Calculated properties

With LDA, we obtain for Ag₄NbZrSc₂ [Pmm2] a density of states within about 0.2 eV of the Fermi energy of 0.977 states/eV per atom.
Calculations on Pb₇S₄Se₃ [R3̄m] (ε = -3% along [112̄0], all other strain components zero) with PBEsol yield an average nearest-neighbor distance of 2.933 Å, a shortest S nearest-neighbour distance of 2.908 Å and a distance from S to its farthest first-shell neighbor of 2.962 Å.
Calculations on Si2CGe [P-4m2] (-1% biaxial strain in the (001) plane) with PBE yield an a of 3.423 Å, a cell length c of 5.187 Å, a density ρ of 3.848 g/cc, an average nearest-neighbor distance of 2.072 Å, a shortest Si nearest-neighbour distance of 1.984 Å and a distance from Si to its farthest first-shell neighbor of 1.984 Å.
With PBE, we obtain for a sheet of BiHfCl (both in-plane lattice constants changed by +2%) an average nearest-neighbor distance of 2.796 Å, a distance between the outermost atomic planes of 4.167 Å, a shortest Hf nearest-neighbour distance of 2.625 Å and a distance from Hf to its farthest first-shell neighbor of 2.625 Å.
With r2SCAN, we obtain for GeSi₁₁ [R3] a harmonic average of the effective mass of holes over crystal directions of 0.250 m0, a G_VRH of 67.11 GPa, a polycrystalline Young's modulus (Hill) of 162.9 GPa, a second-order elastic constant C11 of 195.6 GPa and a second-order elastic constant C12 of 51.49 GPa.
With PBEsol, we obtain for phenacite-type germanium(IV) nitride (-1.5% uniaxial deformation along [0001]) (remark: doubtful) a harmonic average of the effective mass of holes over crystal directions of 3.089 m0.
Calculations on Al₄TeSe₂S [P3m1] with r2SCAN+rVV10 yield an E_f of -0.74 eV atom⁻¹.
With LDA, we obtain for TiSiC₂ [P3m1] (+3% equibiaxial strain in (0001), other strain components zero) (remark: doubtful) a CBM effective mass of 0.83 m0.
Calculations on TaNb2V3N6 [Pm] (-3% uniaxial strain along [010]) with PBEsol yield a computed band-gap energy of 0.00 eV.
With PBE+U, we obtain for Mn₂BiSbO₆ [R3] (without spin polarization) (remark: doubtful: it includes the strain energy of another functional's geometry) a ΔE vs. FM start of 3697 meV per Mn atom.
Calculations on Cd₂SeTe [R3m] with PET-MAD-S 1.6+D3(BJ) (machine-learned potential) yield a lowest ω_opt(Γ) (< 0 if imaginary) of 32.07 1/cm.
With PBEsol, we obtain for SnMg₂SiO₆ [R3] a CBM effective mass of 0.37 m0.
With PBE, we obtain for rock salt indium(III) nitride (fixed ZrN cell) an average nearest-neighbor distance of 2.292 Å and an average In-site bond length (6 nearest neighbors) of 2.292 Å.
Calculations on NbMoO5 [Amm2] with PBEsol yield a magnetic moment of 0.09 Bohr magnetons per atom.
Experimentally, InAs (F-43m) has a = 6.06 Å (cubic) and a density of 5.67 g/cm³. Calculations on ZB indium(III) arsenide with LDA yield an a of 6.028 Å, a density ρ of 5.753 g/cc, an average nearest-neighbor distance of 2.610 Å, a shortest As nearest-neighbour distance of 2.610 Å and a distance from As to its farthest first-shell neighbor of 2.610 Å.
Calculations on CuPt-ordered GaInSb₂ with PBEsol yield a density of states at the Fermi level of 0.013 states/eV per atom.
Calculations on Cd2HgF6 [P-3m1] with MACE-MPA-0 (machine-learned potential) yield a V/N of 14.3 A^3/atom.
Calculations on As₂V₂O₇ [P2₁/c] with PBE+U yield a magnetic moment of 0.00 Bohr magnetons per atom.
With PBE, we obtain for FeMnLi₂O₄ [P2] (-1.5% equibiaxial strain in (001), other strain components zero) (remark: doubtful: the gap is so narrow that the bands may be crossed or inverted) a computed band-gap energy of 0.02 eV.
With PBEsol, we obtain for GeSi2 [C2/m] (+2.4% uniaxial strain along [100]) a distance from Si to its farthest first-shell neighbor of 2.419 Å and a mean transverse normal strain of -0.423 %.
With PBE, we obtain for GeC5Si2 [Cm] (-2% uniaxial strain along [100]) a V/N of 9.5 A^3/atom.
Calculations on InBi [F-43m] with LDA yield an E_f of 0.04 eV atom⁻¹.
Calculations on Pt₇Sb [Fm3̄m] with PET-OMat-S (machine-learned potential) yield an E_f of -0.12 eV atom⁻¹.
With PBE0, we obtain for a sheet of Fe2SSe (+3% uniaxial strain along a shortest lattice vector, other dimensions held) (remark: doubtful: the k-mesh, or the interpolation on it, may be too coarse) an electron work function of 4.79 eV.
With PET-MAD-S 1.6 (machine-learned potential), we obtain for ZnBeSeTe [P3m1] a second-order elastic constant C44 of 28.08 GPa, a ν_VRH of 0.265, a polycrystalline longitudinal sound velocity of 4.367 km/s, an isotropic aggregate VS of 2.468 km/s and a Debye temperature (elastic) of 287.9 K.
With PBEsol, we obtain for B₄AsSb₃ [Amm2] a lowest ω_opt(Γ) (< 0 if imaginary) of 93.86 1/cm.
Calculations on YPt5 [P6/mmm] with LDA (remark: doubtful: it includes the strain energy of another functional's geometry) yield an E_f of -0.66 eV atom⁻¹.
Calculations on Si₃Ge₃N₈ [C2] with PBE yield a computed lowest direct band-gap energy E_dir of 2.740 eV.
In the lab, GeS0.25Se0.75 (alloy, Pnma) shows a band gap of 1.27 eV (nanostructure, diffuse reflectance). With HSE06@PBE, we obtain for Ge₄SSe₃ [Pm] a computed band-gap energy of 1.36 eV.
With PBEsol, we obtain for Cd₂Mg₂SeTe₃ [C2] a low-frequency dielectric constant of 9.5.
Calculations on BiSbSe2Te [R3m] with PBE+D3(BJ) yield a V/N of 28.9 A^3/atom.
Experimentally, CsO2 (I4/mmm) at ambient pressure has a highest zone-centre phonon of 1134 cm⁻¹ (powder, 295 K, Raman). Calculations on tetragonal cesium superoxide (under 2 GPa) with r2SCAN (remark: without LO-TO splitting) yield a maximum zone-center phonon frequency (no LO-TO splitting) of 1202 1/cm.